monoclinic InNbO4 was studied in DFT-r2SCAN, where its average volume per atom equals 12.1 Å^3/atom. As measured, it has a volume of 11.96 Å³/atom (diffraction).

Within DFT-HSE06, GaAsO4 (C222_1) is found to have a ΔEf of -1.58 eV per atom. Experimentally, GaAsO4 (P3121) has a formation enthalpy of -240.6 kcal/mol (298 K).

RbNa(IO3)2 (Pc) was studied in DFT-HSE06, where its calculated bandgap equals 4.22 eV.

Within DFT-r2SCAN, A-type Nd2O3 (remark: 4f moments left out) is found to have a magnetic moment of 0.00 μB per atom.

Within G0W0 from r2SCAN, before the exciton, LiAlC (F-43m) is found to have a calculated G₀W₀ quasiparticle gap (excitonic effects neglected) of 1.87 eV.

KZnAs (P63/mmc) was studied in r2SCAN+rVV10, where its average volume per atom equals 25.7 Å^3/atom. Measurements on it find a volume of 26.43 Å³/atom (diffraction).

Within DFT-HSE06, Be2BrF3 (Ama2) is found to have a calculated bandgap of 6.69 eV.

YCuSi (P6_3/mmc) (wavelength: 633, thickness: 10) was studied in r2SCAN, from the optical spectrum, where its Drude plasma frequency equals 2.87 eV.